Computed values

Zr4Ti4CuAg3 (Cm) (+3% biaxial strain in the (010) plane) was studied in MS-PBEl, where its calculated energy gap equals 0.00 eV. CsIBr6 (C2/m, No. 12) was studied in WC (remark: doubtful), where its hole conductivity effective mass (directional harmonic mean) equals 0.407 m0. Within DFT (r2SCAN), zirconium dodecaboride (Fm-3m, No. 225) is found to have a ρ_calc of 3.634 g/cm3, an average distance from each atom to its closest neighbor of 1.762 angstrom, a lattice constant a of 7.392 angstrom and a mean bond length between the Zr site and its 24 nearest neighbours of 2.745 angstrom. Measurements on it find a density of 3.63 g/cm³ (cubic, from X-rays) and a = 7.407 Å (cubic UB12 type, single crystal, X-ray diffraction). IrAg2CuAl4 (P3m1, No. 156) was studied in DFT (r2SCAN), where its volume equals 15.7 Å³ per atom. Within WC, CrVMoN3 (P3m1, No. 156) (remark: doubtful) is found to have a magnetization M of 0.20 Bohr magnetons per atom. EuSrTi2O6 (I-42m, No. 121) (at 4 GPa) was studied in DFT-PBEsol, where its volume equals 11.4 Å³ per atom. In4PAs2Sb (P-4m2, No. 115) was studied in r2SCAN+D3(BJ) (remark: doubtful: the gap is so narrow that the bands may be crossed or inverted), where its calculated energy gap equals 0.07 eV. Within SevenNet-0 (machine-learned potential), Mn3CdGe2 (P6/mmm) is found to have a formation energy per atom of 0.00 eV atom⁻¹. Within DFT (LDA), D019 Fe3Ge (P63/mmc, No. 194) is found to have a DOS within ~0.2 eV of EF of 1.023 states/eV per atom, a spin polarization around the Fermi energy of -20.12 % and a max. atomic spin moment ms of 1.951 μB. Experiment gives it an ordered moment of 2 μB (hexagonal kagome, Mn3Sn type, for Fe). Ti2CrN (R3m) was studied in DFT (r2SCAN), where its formation energy per atom equals -0.87 eV atom⁻¹. beta-molybdenum diboride was studied in RPA@r2SCAN, where its formation energy per atom equals -0.43 eV atom⁻¹. In the lab, MoB2 (phase not stated) shows a formation enthalpy of -23 kcal/mol (298 K). Within hybrid DFT (HSE06), Pb3SeSI2 (Cm, No. 8) is found to have a calculated smallest direct gap of 1.966 eV.